Computed values

Task: estimate the LDA result for the (11-20) surface of wurtzite ZnSe [P63mc] (4.0 Å film).
Answer: surface energy 0.51 J/m2
Experimentally, ZnSe (F-43m) has a surface energy of 0.6 J/m² ((110) face, fracture energy, fracture experiments).

Task: estimate the PBE+D3(BJ) result for a sheet of As [Cmce] (3 layers).
Answer: density of states within about 0.2 eV of the Fermi level 0.065 states/eV per atom

Q: What does LDA give for the (11-20) surface of InGaPAs [R3m] (4.0 Å film)?
A: The surface energy is 0.57 J/m2.

Q: What does PBEsol+D3(BJ) give for an ultrathin sheet of gamma-gallium(II) selenide [No. 160] (1L)?
A: The ionization potential is 5.64 eV.
Measurements on GaSe (P-6m2) find an ionisation energy of 5.4 eV (ultraviolet photoemission in ultrahigh vacuum).

Q: What does PBE give for an ultrathin sheet of BiSb<sub>3</sub>Te<sub>6</sub>?
A: The calculated widest gap near the Fermi level is 0.718 eV and the calculated gap between filled and empty levels is 0.718 eV.

Q: What does SevenNet-0 (machine-learned potential) give for neutral P on the Al site (PAl) (site 3 of 4) in monoclinic In<sub>2</sub>Al<sub>4</sub>P<sub>3</sub>As<sub>3</sub> [No. 8] (36-atom cell, chemical potentials of the pure elements)?
A: The formation energy is 1.53 eV.

Task: estimate the PBE result for a (010)-oriented monoclinic PtPdMg<sub>2</sub> surface [No. 12] (7.5 Å thin film).
Answer: surface energy 1.07 J/m2

Task: estimate the WC result for a (100) film of AgCuIn4 (about 10 Å thick, with Al for the outermost In).
Answer: calculated band gap 0.00 eV

Q: What does PBEsol give for a (11-20)-oriented delafossite silver aluminum oxide surface [No. 166] (8.7 Å thin film) (remark: doubtful: it includes the strain energy of another functional's geometry)?
A: The surface energy is 1.34 J/m2.

Q: What does PBE+D4 give for monoclinic Bi<sub>3</sub>SbS<sub>4</sub>Br<sub>4</sub> [No. 6] (remark: doubtful: it includes the strain energy of another functional's geometry)?
A: The formation energy is -0.73 eV/atom.

Q: What does HSE06@PBE give for a (010)-oriented orthorhombic Ge<sub>3</sub>Si surface [No. 44] (film thickness: 13.1 Å, termination: H)?
A: The electron affinity is 3.48 eV.

Task: estimate the PBE result for a (100)-oriented slab of Al<sub>2</sub>Cu (thickness ≈ 9 Å, Co substituted for the outermost Al).
Answer: mean distance to the nearest neighbour 2.317 Å, height between the outermost atoms 6.197 Å and distance from a replaced site to the nearest atom of the rest of the film 2.264 Å

Q: What does r²SCAN give for Ga at the Fe position (GaFe) (site 6 of 6) in tetragonal Fe<sub>6</sub>CoPdNi<sub>2</sub> [No. 99] (16.7% Ga substitution)?
A: The density of states within about 0.4 eV of the Fermi level is 0.653 states/eV per atom, the spin polarisation near the Fermi level is -56.31 %, the net spin moment of the cell is 17.96 μB and the largest spin moment on one atom is 3.124 μB.

Task: estimate the MACE-MPA-0+D3(BJ) (machine-learned potential) result for neutral Sn on the Hf site (SnHf) (site 3 of 3) in trigonal SnHf<sub>3</sub>O<sub>8</sub> [No. 156] (36-atom cell, chemical potentials of the pure elements).
Answer: formation energy 6.28 eV

Task: estimate the PBE result for Mg at the Sc position (MgSc) in trigonal ScGaAlN<sub>3</sub> [No. 156] (1/4 substitution).
Answer: calculated widest gap near the Fermi level 1.675 eV and calculated gap between filled and empty levels 0.000 eV

Q: What does PBE give for P at the Se position (PSe) (next to 3 Sb) in a sheet of Bi<sub>2</sub>Sb<sub>4</sub>Se<sub>6</sub>Te<sub>3</sub> (1/12 substitution)?
A: The lattice constant a is 4.159 Å, the lattice constant b is 11.06 Å, the height between the outermost atoms is 7.317 Å, the mean distance from the doped site to its 3 nearest neighbours is 2.651 Å and the change in area per atom is -0.931 %.

Task: estimate the LDA result for a neutral Se-on-Sn antisite in SnGeSSe [R3m] (28-atom cell, from the pure elements) (remark: doubtful: it includes the strain energy of another functional's geometry).
Answer: formation energy 1.64 eV

Q: What does rSCAN give for a neutral Si monovacancy (VSi) (site 4 of 9) in rhombohedral GeSi<sub>9</sub> [No. 160] (silicon-rich, 30 atoms/cell) (remark: doubtful: it includes the strain energy of another functional's geometry)?
A: The formation energy is 3.88 eV.

Task: estimate the SCAN result for cubic LiIn [No. 221].
Answer: density of states within about 0.4 eV of the Fermi level 0.293 states/eV per atom

Task: estimate the PBE result for B at the C position (BC) in trigonal TaWC [No. 156] (1/9 substitution).
Answer: density of states within about 0.4 eV of the Fermi level 0.347 states/eV per atom

Q: What does PBEsol give for a neutral Sb vacancy in InGa2N2Sb [Cm] (30-atom cell)?
A: The mean outward shift of the defect site's first shell of neighbours is -0.085 Å and the largest shift of a host atom is 0.309 Å.

Q: What does HSEsol give for a neutral indium antisite on the yttrium site (In_Y) (site 1 of 2) in ordered YIn₀.₅Ga₀.₅AlN₃ [#1] (36-atom cell)?
A: The calculated widest gap near the Fermi level is 2.982 eV and the calculated gap between filled and empty levels is 2.982 eV.

Q: What does PBE+D3(BJ) give for neutral Al on the S site (AlS) in hexagonal Al<sub>2</sub>SeS [No. 187] (32-atom simulation cell)?
A: The mean outward shift of the defect site's first shell of neighbours is 0.360 Å and the largest shift of a host atom is 0.423 Å.

Task: estimate the PBEsol result for P substituting for C in TiMo3CN3 [P3m1] (1 in 4).
Answer: lattice constant a 2.879 Å, lattice constant c 11.26 Å, mean distance from the doped site to its 6 nearest neighbours 2.294 Å and change in volume per atom 2.738 %